Computed values

Compound & Space group & Case & Method & Result & measured \\
\hline
Sr2CuO2Cl2 & I4/mmm & +3% uniaxial strain along [110] & PBEsol & volume 17.4 Å³ per atom & unstrained Sr2CuO2Cl2 (I4/mmm): volume = 17.63 Å³/atom (diffraction) \\
Mn6Te5S & R3 & +1.6% uniaxial strain along [11-20] & HSE06 & average lateral strain -0.452 % & - \\